DFT results

Calculations on Cd2AsCl (P3m1) with LDA (remark: doubtful: it includes the strain energy of another functional's geometry) yield a formation enthalpy of -0.3 eV/atom.
With GGA-PBE, we obtain for HgAs2O6 (P-31m) a formation enthalpy of -1.0 eV/atom.
Calculations on W3MoS4Te2Se2 (No. 6) with LDA (remark: doubtful: it includes the strain energy of another functional's geometry) yield a formation enthalpy of -0.7 eV/atom.
With GGA-PBEsol, we obtain for calcite CaCO3 (R-3c) a formation enthalpy of -2.4 eV/atom. As measured, it has a formation enthalpy of -1206.9 kJ/mol (298 K).
With TPSS, we obtain for LiCaN (No. 62) (remark: doubtful: it includes the strain energy of another functional's geometry) a formation enthalpy of -0.7 eV/atom. Experimentally, LiCaN (Pnma) has a formation enthalpy of -217 kJ/mol, or -0.749 eV/atom (powder, high-temperature oxide melt drop solution calorimetry).
With GGA-PBE, we obtain for ilmenite sodium metaantimonate a formation enthalpy of -1.6 eV/atom.
Calculations on Na4SiGeS5O (No. 8) with GGA-PBE yield a formation enthalpy of -1.1 eV/atom.
With PET-OMat-S (machine-learned potential), we obtain for PdPtGeSi (No. 31) a formation enthalpy of -0.5 eV/atom.
With LDA, we obtain for a two-dimensional (2D) nanosheet of Bi2InSbTe6 (No. 6) (1 layer) (remark: doubtful: it includes the strain energy of another functional's geometry) a formation enthalpy of -0.1 eV/atom.
Calculations on a two-dimensional (2D) nanosheet of 1T-PtSSe (1 layer) with PET-MAD-S 1.6 (machine-learned potential) (remark: doubtful: it includes the strain energy of another functional's geometry) yield a formation enthalpy of -0.4 eV/atom.
Calculations on LaAl2Ge2 (P-3m1) with vdW-DF-C09 yield a formation enthalpy of -0.5 eV/atom.
Calculations on thallous oxide (No. 166) with PBE+D3(BJ) yield a formation enthalpy of -0.6 eV/atom. Experimentally, Tl2O (R-3m) has a formation enthalpy of -178.7 kJ/mol, or -0.6174 eV/atom (298 K).
With r²SCAN, we obtain for MnFe2Co4Ni5 (Pmmm) (remark: doubtful: it includes the strain energy of another functional's geometry) a formation enthalpy of -0.1 eV/atom.
Calculations on WSe3 (P4/ncc) with LDA (remark: doubtful: it includes the strain energy of another functional's geometry) yield a formation enthalpy of 0.0 eV/atom.
Calculations on BaSr3H6N2Se12 (No. 174) with PBE+D3(BJ) (remark: doubtful: it includes the strain energy of another functional's geometry) yield a formation enthalpy of -0.5 eV/atom.
With GGA-PBEsol, we obtain for PaSO (No. 216) a formation enthalpy of -2.1 eV/atom.
With LDA, we obtain for Ir2PdZnB2 (Cc) (remark: doubtful: it includes the strain energy of another functional's geometry) a formation enthalpy of -0.3 eV/atom.
Calculations on C40 tantalum disilicide with GGA-PBEsol yield a formation enthalpy of -0.6 eV/atom. Experiment gives TaSi2 (P6422) a formation enthalpy of -28 kcal/mol (298 K).
With GGA-PBEsol, we obtain for TiCoCuAl (No. 99) a formation enthalpy of -0.4 eV/atom.
Calculations on GeSi5 (P3m1) with GGA-PBEsol yield a formation enthalpy of 0.0 eV/atom.
With LDA, we obtain for MnP-type PtGe (Pnma) a formation enthalpy of -0.5 eV/atom. In experiments on it, the formation enthalpy is -90.79 kJ/mol, or -0.4705 eV/atom (direct synthesis calorimetry).
Calculations on cubic dititanium carbide with GGA-PBEsol yield a formation enthalpy of -0.7 eV/atom.
Calculations on SnSiS2Se2 (No. 1) with revPBE (remark: doubtful: it includes the strain energy of another functional's geometry) yield a formation enthalpy of -0.4 eV/atom.
Calculations on CuSn4 (No. 68) with r²SCAN (remark: doubtful: it includes the strain energy of another functional's geometry) yield a formation enthalpy of 0.1 eV/atom.
Calculations on calcium hafnium sulfide (No. 62) with LDA (remark: doubtful: it includes the strain energy of another functional's geometry) yield a formation enthalpy of -1.9 eV/atom.
With LDA, we obtain for InGaSeTe (No. 8) a formation enthalpy of -0.4 eV/atom.
With MACE-MPA-0 (machine-learned potential), we obtain for niobium subcarbide (No. 164) a formation enthalpy of -0.5 eV/atom. Experimentally, Nb2C (α, orthorhombic) has a formation enthalpy of -186.3 kJ/mol.
With PBE+D3(BJ), we obtain for Cd3Hg2S2Te3 (No. 8) (remark: doubtful: it includes the strain energy of another functional's geometry) a formation enthalpy of -0.3 eV/atom.
With GGA-PBE, we obtain for Li4Ag4S3O (Imm2) a formation enthalpy of -0.7 eV/atom.
With LDA, we obtain for TaNbWSe6 (Cm) (remark: doubtful: it includes the strain energy of another functional's geometry) a formation enthalpy of -0.8 eV/atom.
With SevenNet-l3i5 (machine-learned potential), we obtain for Mn2SiGe (No. 4) a formation enthalpy of -0.3 eV/atom.
With GGA-PBE, we obtain for ScGaP2O8 (No. 81) (remark: doubtful: it includes the strain energy of another functional's geometry) a formation enthalpy of -2.5 eV/atom.